Computed values

Task: estimate the Tersoff (force field) result for GeSi₃ [P3m1, #156] ((10-10)-plane biaxial strain: -1%) (remark: without LO-TO splitting).
Answer: highest phonon wavenumber at q = 0 (without LO–TO splitting) 529 cm-1
When Si0.75Ge0.25 (diamond-type random alloy, Fd-3m) is measured, the highest zone-centre phonon is 502 cm⁻¹ (film, 300 K, Raman scattering).

Q: What does hybrid DFT (HSE06) give for BaFe2TiO6 [R3]?
A: The computed lowest direct bandgap is 3.059 eV and the max. atomic spin moment m_s is 4.109 Bohr magnetons.

Q: What does SCAN give for LuRbSe₂ [R-3m, #166] (+3% strain applied along the [0001] axis)?
A: The computed band gap is 2.4 eV.

Task: estimate the hybrid DFT (HSE06) result for wurtzite GaAs [P63mc].
Answer: computed lowest direct bandgap 1.025 eV
When GaAs (zincblende, F-43m) is measured, the band gap is 1.43 eV.

Q: What does SCAN give for δ-titanium mononitride?
A: The cell volume per atom is 9 Å³ per atom.
In experiments on TiN (Fm-3m), the volume is 9.49 Å³/atom (diffraction).

Task: estimate the LAK result for CoFePd₂ [Pmm2, #25].
Answer: N(E) within ~0.2 eV of E_F 0.602 states/eV per atom, avg. Fermi velocity v_F 4.025 10⁵ m/s, spin polarisation of the electronic states near the Fermi level -62.49 % and max. atomic spin moment m_s 3.283 Bohr magnetons

Task: estimate the DFT (PBE) result for GeZr₂O₆ [Immm, #71].
Answer: cell volume per atom 11 Å³ per atom

Q: What does DFT (PBE) give for LaY2ScO6 [R3] (-2% uniaxial strain along [11-20])?
A: The cell volume per atom is 14 Å³ per atom.

Task: estimate the PBE+D3(BJ) result for Sn₂Ag₃Cu₃ [P4mm, #99].
Answer: computed band gap 0.0 eV

Q: What does DFT (PBE) give for NiCoO₂ [Fd-3m, #227] (remark: doubtful)?
A: The N(E) within ~0.4 eV of E_F is 1.147 states/eV per atom.

Q: What does DFT (r2SCAN) give for Al₂PSb [P3m1, #156] (-0.5% strain applied along the [11-20] axis)?
A: The orientationally averaged effective hole mass (harmonic average) is 0.288 mₑ, the strain energy per atom is 0.205 meV/atom and the uniaxial stress σ (positive in tension) is -0.534 GPa.

Task: estimate the r2SCAN+rVV10 result for NbMo₂TiS₈ [P3m1, #156] (-1% strain applied along the [1-100] axis).
Answer: N(E) within ~0.4 eV of E_F 0.273 states/eV per atom

Task: estimate the HSE03 result for TaTi₂KO₆ [P4mm, #99] (remark: not the ground state).
Answer: magnetic moment per atom 0.2 μB per atom

Q: What does MS2 give for purple plague (AuAl₂) (pressurized to 8 GPa)?
A: The computed band gap is 0.0 eV.
In the lab, AuAl2 (Fm-3m) at ambient pressure shows a band gap of 0 eV (a metal, no gap).

Q: What does PBE+U give for MnKGeO₄ [P2₁, #4]?
A: The lattice parameter a is 5.132 Å, the length of lattice vector b is 9.067 Å, the cell length c is 5.421 Å and the β angle of the conventional unit cell is 113.2 °.

Q: What does HSE06@PBE give for As₂Te₃ (arsenic tritelluride) [C2/m, #12] (ε = +1.6% along [100], all other strain components zero)?
A: The computed lowest direct bandgap is 0.831 eV.
Experimentally, unstrained As2Te3 (C2/m) has a band gap of 1.0 eV (298 K).

Task: estimate the LDA (VWN) result for SnGe₂ [Pnnm, #58].
Answer: computed band gap 0.0 eV

Q: What does DFT (PBEsol) give for Mg₃PAs [Cmme, #67] ((100)-plane biaxial strain: -1%)?
A: The strain energy per atom is 1.729 meV/atom and the mean in-plane stress (negative in compression) is -1.232 GPa.

Task: estimate the SevenNet-l3i5 (machine-learned potential) result for NbTaLi₂Se₆ [P4/m, #83].
Answer: second-order elastic constant C44 6.52 GPa

Task: estimate the DFT (PBE) result for AlGa₂InSb₄ [Pm, #6].
Answer: D_calc 5.056 g cm⁻³, average nearest-neighbor distance ⟨d_NN⟩ 2.711 Å, lattice parameter a 7.737 Å, length of lattice vector b 4.466 Å, cell length c 7.740 Å and β angle of the conventional unit cell 109.4 °

Task: estimate the DFT (PBE) result for Ge₃SiO₈ [Cmmm, #65].
Answer: static dielectric constant ε_0 15

Task: estimate the PET-OMat-S+D3(BJ) (machine-learned potential) result for ZnHg₂S₃ [I-4m2, #119].
Answer: cell volume per atom 24 Å³ per atom

Task: estimate the DFT (PBE) result for InAu [P3m1, #156].
Answer: lattice parameter a 3.601 Å, cell length c 24.77 Å, D_calc 11.17 g cm⁻³ and average nearest-neighbor distance ⟨d_NN⟩ 2.888 Å

Q: What does DFT (PBE) give for TiHfPb₂O₆ [R3m, #160]?
A: The orientationally averaged effective hole mass (harmonic average) is 0.672 mₑ and the energy relative to the Pmm2 phase is 6.32 meV/atom.